Calculated properties

1. MnCoSn (Cmcm): vdW-DF density of states within about 0.4 eV of the Fermi level 0.843 states/eV per atom, spin polarisation near the Fermi level -27.13 %, largest spin moment on one atom 3.435 μB
2. orthorhombic As2 Cr1 Pd3 (Ibam, #72): r²SCAN density of states within about 0.4 eV of the Fermi level 0.463 states/eV per atom, spin polarisation near the Fermi level -27.78 %, largest spin moment on one atom 2.565 μB
3. monoclinic Au4 In7 Rh2 Sn1 (Pm, #6): SG4 density of states within about 0.4 eV of the Fermi level 0.393 states/eV per atom
4. HgVS2 (Pmc21), spins alternating (100) planes: r²SCAN+D3(BJ) density of states within about 0.4 eV of the Fermi level 0.348 states/eV per atom, largest spin moment on one atom 0.801 μB
5. monoclinic Hg2 Sn1 Te6 Zn3 (C2, #5): LDA density of states within about 0.4 eV of the Fermi level 0.335 states/eV per atom
6. VWMn4 (P-3m1): PBEsol density of states within about 0.4 eV of the Fermi level 1.374 states/eV per atom, shear modulus (Hill average) 105.6 GPa, Young's modulus (Hill average) 283.5 GPa, elastic constant C11 450.7 GPa, elastic constant C12 237.6 GPa, elastic constant C13 210.4 GPa
7. tetragonal Cl2 Fe2 O4 Sr3 (I4/mmm, #139): r²SCAN+rVV10 density of states within about 0.4 eV of the Fermi level 0.225 states/eV per atom, spin polarisation near the Fermi level -66.97 %, largest spin moment on one atom 3.450 μB [lab value: ordered moment = 2.82 μB (for Fe)]
8. hexagonal Ge3 Sc5 (P6_3/mcm, #193), -1.5% biaxial strain parallel to (0001): MS0 (remark: doubtful: the average over energy may be far from the value at the Fermi level itself, and can even change the other way) density of states within about 0.4 eV of the Fermi level 0.531 states/eV per atom
9. Fe4SiGe3 (Cm), no spin: WC density of states within about 0.4 eV of the Fermi level 1.192 states/eV per atom
10. monoclinic In2 O1 Y4 (P2_1/m, #11), +1% biaxial strain parallel to (001): PBEsol density of states within about 0.4 eV of the Fermi level 0.698 states/eV per atom, energy relative to the unstrained cell 1.194 meV/atom, mean in-plane stress, positive in tension 0.765 GPa
11. trigonal C2 Si3 Sn1 (P3m1, #156), +0.75% biaxial strain parallel to (0001): HSE06 density of states within about 0.4 eV of the Fermi level 0.069 states/eV per atom, energy relative to the unstrained cell 1.659 meV/atom, mean in-plane stress, positive in tension 2.281 GPa
12. monoclinic Ni2 O4 Yb1 (C2/m, #12): r²SCAN density of states within about 0.4 eV of the Fermi level 0.698 states/eV per atom